Computed values

| Compound | Symmetry | Case | Method | Cell volume per atom [Å3/atom] | lab value |
|---|---|---|---|---|---|
| Nb$_2$Mn | I4/mcm | - | r2SCAN meta-GGA | 16.4 | - |
| zinc-blende SnGe | - | under biaxial strain of +1.5% in the (001) plane | HSE06 hybrid DFT | 29.3 | - |
| Ti3Os | Immm | - | HSE06 hybrid DFT | 15.7 | - |
| RhAg4 | I4/m | +2.4% uniaxial strain along [001] | DFT (PBEsol) | 16.0 | - |
| HfTiNi$_4$ | F$\bar{4}$3m | - | HSE12s | 12.8 | - |
| Au$_2$Cu$_2$Sn | I4mm | - | r2SCAN-L | 16.9 | - |
| zircon-type LuVO4 | I41/amd | at 6 GPa | MS-PBEl | 12.6 | LuVO4 (I41/amd) at ambient pressure: volume 12.80 Å³/atom (298 K, diffraction) |
| delta-TiCu | - | - | DFT (PBEsol) | 13.7 | volume 14.08 Å³/atom (diffraction) |
| In$_3$NAs$_2$ | P3m1 | uniaxial strain ε = -1.5% along [0001] | r2SCAN meta-GGA | 23.7 | - |
| CrMn$_2$Ni | P4/mmm | uniaxial strain ε = +1.5% along [100] | PET-OMat-S (machine-learned potential) | 12.2 | - |
| Hf$_2$ZrIr$_6$Pt$_3$ | C2/m | - | DFT (PBEsol) | 15.3 | - |
| CdSb$_2$PbO$_6$ | R3 | - | DFT (PBEsol) | 15.7 | - |
| ZrVAg | P4/nmm | - | MS2 | 17.5 | - |
| NbAl | Pnma | - | DFT (PBEsol) | 16.5 | - |
| InGa$_4$As$_5$ | Imm2 | - | GFN1-xTB (tight binding) | 24.2 | - |
| Mg2SiO4 | Cmc21 | at 15 GPa | PBE0 | 8.1 | Mg2SiO4 (Pnma) at ambient pressure: volume 10.37 Å³/atom (diffraction) |
| ZrAuAl | P$\bar{6}$m2 | - | PET-OMAD-S (machine-learned potential) | 18.2 | - |
| rhombohedral BiSc2NaO6 | R3 | - | MACE-MPA-0 (machine-learned potential) | 13.2 | - |
| Ga$_2$AlP$_2$As | P$\bar{3}$m1 | - | DFT-LDA | 16.8 | - |
| Ca$_2$SeH$_2$ | I4/mmm | - | SCAN | 16.7 | - |
| ZrNbN$_2$ | P$\bar{6}$ | - | r2SCAN meta-GGA | 12.3 | - |
| AuIrSe2 | R-3m | - | DFT (PBEsol) | 21.9 | - |
| L12 TiPd$_3$ | Pm$\bar{3}$m | - | WC | 14.5 | volume 13.94 Å³/atom (diffraction) |
| Si$_6$CSn$_2$Ge$_3$ | C2 | under biaxial strain of -0.8% in the (001) plane | DFT (PBEsol) | 20.2 | - |